Calculated properties

SnSiO4 (P312), P312 order with 88% unlike pairs by HSE06 → crystal density 2.981 g/cm³, mean NN distance 1.675 Å, unit-cell parameter a 5.378 Å, c-axis lattice parameter 18.75 Å
Zr3O (R-3c), (11-20) in-plane biaxial strain of +2% by HSE06 → average volume per atom 18 Å³ per atom; vs experimental value: unstrained Zr3O (R-3c): volume 17.83 Å³/atom (diffraction)
MgCr4 (I4/m) by HSEsol+SOC → calculated band-gap energy 0.0 eV
PdIr3Ce2Si4 (P-4m2) by PBEsol → vt (polycrystal) 2.348 km/s, θD^el 306.7 K
CBr3F (Pnma), at 6 GPa by r²SCAN+D3(BJ) → d_max from F to its first coordination shell 1.340 Å, (V − V0)/V0 -23.12 %
Bi4ZnMgSe8 (R3m) by HSE06 → average volume per atom 29 Å³ per atom
KBaMo6Te6 (P-6) by r2SCAN → mean density of states in a window of roughly ±0.4 eV centred on EF 0.271 states/eV per atom
Gd2CuO4 (I4/mmm) by r2SCAN → mean density of states in a window of roughly ±0.2 eV centred on EF 0.098 states/eV per atom, electron spin polarization in an energy window around EF -3.59 %, largest on-site spin moment 6.746 μB
In3Ga3Al4P6Sb4 (Cm) by PET-OMat-S (machine-learned potential) → E_f -0.2 eV/atom
Fe2Co3Pd2 (C2/m) by PBEsol → E_f 0.1 eV/atom
AlGa4N2As3 (R3m), P = 10 GPa by PBEsol → mean density of states in a window of roughly ±0.2 eV centred on EF 0.094 states/eV per atom
TaNb9 (P4/mmm), +2% biaxial strain in the (001) plane, other dimensions held by r2SCAN (remark: doubtful: the k-mesh, or the interpolation on it, may be too coarse) → mean density of states in a window of roughly ±0.2 eV centred on EF 1.588 states/eV per atom
WCaSe4 (P2/c) by LDA (remark: doubtful: it includes the strain energy of another functional's geometry) → E_f -0.7 eV/atom
AlCu4Ni2 (R3m) by HSE06 (remark: doubtful: it includes the strain energy of another functional's geometry) → E_f 0.0 eV/atom
Fe3VTa2 (P63/mmc) by PBEsol → mean density of states in a window of roughly ±0.4 eV centred on EF 1.312 states/eV per atom, electron spin polarization in an energy window around EF -11.62 %, largest on-site spin moment 0.901 μB
AlLiO2 (R3m) by PBEsol → E_f -2.5 eV/atom; vs experimental value: AlLiO2 (phase not stated): formation enthalpy -1190 kJ/mol (298 K)
CsAgS3 (C2/c), +1% biaxial strain in the (001) plane by evGW0@r²SCAN → calculated band-gap energy 3.3 eV
Ni2RuSi4 (R-3m) by MACE-MPA-0 (machine-learned potential) → E_f -0.4 eV/atom
Bi2Te3 (C2/m) by r²SCAN+D3(BJ) → bulk modulus 27 GPa; vs experimental value: Bi2Te3 (alpha, rhombohedral tetradymite, R-3m): bulk modulus 32.5 GPa
FeTeCl7 (P1) by r²SCAN+D3(BJ) → magnetic moment 0.6 μ_B/atom
ZnCaGe (P63/mmc) by r²SCAN+D3(BJ) (remark: doubtful: it includes the strain energy of another functional's geometry) → E_f -0.6 eV/atom
PbCuF6 (P-31c) by SevenNet-0 (machine-learned potential) (remark: without LO-TO splitting) → highest-frequency Γ mode without LO–TO splitting 415 cm-1
Au2PtSc3 (P4/mmm) by OFR2 → mean density of states in a window of roughly ±0.2 eV centred on EF 0.641 states/eV per atom
Sc5Ge3 (P63/mcm), (0001) in-plane biaxial strain of -3% by r²SCAN+SOC → strain energy 29.78 meV atom⁻¹, average of the two in-plane principal stresses (tension taken as positive) -8.329 GPa